Simulation summary

- CoTe6O13 (space group P-1): r2SCAN+U E_hull 6 meV/atom, density 5.96 g/cm^3, SOC-corrected formation energy -1.164 eV atom⁻¹ [lab value: CoTe6O13 (R-3): formation enthalpy -2213 kJ/mol (at 298 K, by acid-solution calorimetry)]
- 4H-ZnS: r2SCAN meta-GGA largest phonon frequency in the Brillouin zone 343 cm⁻¹, frequency of the uppermost LO branch as q → 0 343 cm⁻¹, average phonon frequency ⟨ω⟩ 214 cm⁻¹, ΘD from the first moment of the phonon DOS 410 K, largest gap in the phonon spectrum 65 cm⁻¹, zero-point energy 39.8 meV/atom [lab value: ZnS (cubic, F-43m): zone-centre LO phonon 352 cm⁻¹ (300 K); ZnS (phase not stated): Debye temperature 315 K (calorimetric, limit T to 0 K)]
- V8C7 (space group P4332), at 300 K: r2SCAN meta-GGA heat-carrier mean free path (median) 170 nm, median speed of heat-carrying phonons 5.2 km/s, median heat-carrier lifetime 29 ps
- cubic Ca2Sn (space group Fm-3m): r2SCAN meta-GGA wavenumber of the highest-lying longitudinal polar phonon 182 cm⁻¹
- NiInO3 (space group Pnma, No. 62): r2SCAN+U (remark: has imaginary modes; without LO-TO splitting) top zone-centre optical mode 613 cm⁻¹
- C15 NbCr2: r2SCAN meta-GGA superconducting gap parameter Δ 2.1 meV, relative spread of the superconducting gap 24 %, λL 68 nm, superconducting coherence length 14 nm, renormalized Sommerfeld coefficient γ0(1 + λep) 16 mJ/(K² mol of formula units), density of states at the Fermi level for both spins 1.13 per eV per atom
- TiSe3 (space group P21/m, No. 11), holes in the valence band: HSE06 + SOC peak thermoelectric power factor per relaxation time at 600 K for a thermopower magnitude of 100 μV/K or more 16 ×10¹⁰ W/(m K² s)
- YbZn2Sb2 (space group P-3m1, No. 164), holes in the valence band: r2SCAN + SOC (remark: The undoped crystal's own electrons and holes change the coefficient by 10 μV/K or more up to 10²¹ per cm³ at 300 K, up to 10²¹ at 600 K and up to 10²¹ at 900 K, and the second set's often at heavier doping and lower temperature too. Those values, of which some even have their sign reversed, hang on the overlap, and on giving electrons and holes the same relaxation time. r2SCAN can close a real gap) S at carrier concentration 1e+18 cm⁻³ and T = 900 K -70 μV/K, S at carrier concentration 1e+19 cm⁻³ and T = 900 K -70 μV/K, S at carrier concentration 1e+20 cm⁻³ and T = 900 K -71 μV/K, S at carrier concentration 1e+21 cm⁻³ and T = 900 K -77 μV/K